{"formula": "MgPb2SnSe4", "sg": "#12", "xc": "PET-OMat-S (machine-learned potential)", "isotropic shear modulus μ (Hill approximation) [GPa]": 23.14, "Hill Young's modulus EH [GPa]": 59.93, "Poisson's ratio (Voigt–Reuss–Hill average)": 0.295, "longitudinal wave speed cL in a polycrystal [km/s]": 3.458, "vt (polycrystal) [km/s]": 1.864, "Debye temperature from elastic constants [K]": 205.9}
{"formula": "D022 VAl3", "sg": "#139", "case": "ε_[100] = +0.8%, uniaxial", "xc": "MACE-MPA-0 (machine-learned potential)", "lowest optical phonon frequency at Γ (imaginary shown as negative) [cm-1]": 195.1}
{"formula": "zinc blende CaTe", "experiment": "CaTe (Fm-3m): volume 31.93 Å³/atom (diffraction)", "xc": "DFT-r2SCAN", "V/N [Å^3/atom]": 44.3}
{"formula": "Cu2CdPbS2Te2", "sg": "Fmm2", "case": "at 2 GPa", "xc": "DFT-PBEsol", "V/N [Å^3/atom]": 24.8}
{"formula": "Zn2HfO4", "sg": "#74", "xc": "DFT-HSE06", "calculated energy band gap [eV]": 3.88}
{"formula": "TaPdAl", "sg": "#107", "xc": "DFT-PBEsol", "remark": "without LO-TO splitting", "highest phonon wavenumber at q = 0 (without LO–TO splitting) [cm-1]": 341}
{"formula": "KBaHgSb", "sg": "F-43m", "xc": "DFT (LDA)", "hole effective mass mh* harmonically averaged over directions [m_e]": 0.364}
{"formula": "Al3PSb2", "sg": "#156", "case": "ε_[0001] = +1.6%, uniaxial", "xc": "DFT-HSE06", "calculated direct band gap [eV]": 0.893}
{"formula": "Ba2TaS2Se2", "sg": "#139", "xc": "rMS-RPBEl", "DOS near EF (about ±0.2 eV) [states/eV per atom]": 0.506}
{"formula": "Sr5Ga", "sg": "#123", "xc": "DFT-PBEsol", "C33 [GPa]": 25.91, "C44 [GPa]": 11.55, "direction-averaged ωp [eV]": 2.055, "Drude plasma frequency for light polarized in the basal plane [eV]": 2.316, "c-axis Drude plasma frequency [eV]": 1.393, "mean ρ0 × λ over crystal directions [10⁻¹⁶ Ω m²]": 38.87}
{"formula": "Al4AsS3", "sg": "I4/mmm", "case": "+2.4% uniaxial strain along [001]", "xc": "DFT-r2SCAN", "V/N [Å^3/atom]": 17.5}
{"formula": "In6NP5", "sg": "#156", "xc": "PET-MAD-S 1.6 (machine-learned potential)", "remark": "without LO-TO splitting", "highest phonon wavenumber at q = 0 (without LO–TO splitting) [cm-1]": 525}
{"formula": "NiPtAg2O4", "sg": "#10", "case": "ε_[010] = -1.5%, uniaxial", "xc": "DFT-HSE06", "V/N [Å^3/atom]": 12.7}
{"formula": "In3Ga2Al2P7", "sg": "#160", "xc": "PET-OMAD-S+D3(BJ) (machine-learned potential)", "V/N [Å^3/atom]": 21.8}
{"formula": "AgCuMgSiTe4", "sg": "#82", "xc": "HSEsol", "V/N [Å^3/atom]": 28.6}
{"formula": "Li2MgZrSe4", "sg": "#10", "xc": "r2SCAN+rVV10", "hole effective mass mh* harmonically averaged over directions [m_e]": 0.466}
{"formula": "SnInAsSe", "sg": "P3m1", "xc": "rev-vdW-DF2", "lowest optical phonon frequency at Γ (imaginary shown as negative) [cm-1]": 38.47}
{"formula": "Ba2ZrFeO6", "sg": "Fm-3m", "xc": "SCAN", "magnetic moment per atom [μB/atom]": 0.20}
{"formula": "Y2Ni2Te", "sg": "#187", "case": "biaxially strained by +1% in the (0001) plane", "xc": "DFT-PBEsol", "lowest optical phonon frequency at Γ (imaginary shown as negative) [cm-1]": 83.37}
{"formula": "D019 WIr3", "sg": "#194", "xc": "DFT-r2SCAN", "DOS near EF (about ±0.2 eV) [states/eV per atom]": 0.509}
{"formula": "BaMgZnGa2", "sg": "#119", "case": "ε_[110] = +1%, uniaxial", "xc": "DFT-HSE06", "lowest optical phonon frequency at Γ (imaginary shown as negative) [cm-1]": 84.01}
{"formula": "Y2PdAg", "sg": "#123", "case": "biaxially strained by -2% in the (110) plane", "xc": "DFT-HSE06", "strain energy [meV atom⁻¹]": 8.200, "avg. in-plane stress (+ = tension) [GPa]": -2.775}
{"formula": "NaCdPTe4", "sg": "#82", "xc": "mBJ", "electron band mass [m_e]": 1.79}
{"formula": "2H-NbS2", "sg": "P63/mmc", "xc": "DFT (LDA)", "V/N [Å^3/atom]": 17.5}
{"formula": "Sr2CaF6", "sg": "#71", "xc": "DFT-PBEsol", "electron band mass [m_e]": 0.52}
{"formula": "InGa3AsP3", "sg": "#160", "xc": "DFT-HSE06", "heat of formation [eV/atom]": -0.43}
{"formula": "Ca3SrTa2O9", "sg": "#176", "xc": "r2SCAN+D3(BJ)", "hole effective mass mh* harmonically averaged over directions [m_e]": 2.737, "ω_max(Γ) of the simulation cell [cm-1]": 820.7}
{"formula": "LiTaOsGe", "sg": "#216", "xc": "DFT-PBEsol", "calculated energy band gap [eV]": 0.53}
{"formula": "TaW5", "sg": "#65", "xc": "AM05", "DOS near EF (about ±0.2 eV) [states/eV per atom]": 0.371}
{"formula": "1T-HfS2", "xc": "r2SCAN+D3(BJ)", "remark": "doubtful: two programs disagree under rev-vdW-DF2", "c-axis κ_lat at room temperature [W m-1 K-1]": 2.950}
{"formula": "Hf2ZrGa3Al6", "sg": "#69", "case": "biaxially strained by +1.6% in the (001) plane", "xc": "DFT-HSE06", "V/N [Å^3/atom]": 17.8}
{"formula": "RbMgAuSe2", "sg": "#13", "xc": "r2SCAN+D3(BJ)+SOC", "heat of formation [eV/atom]": -1.09}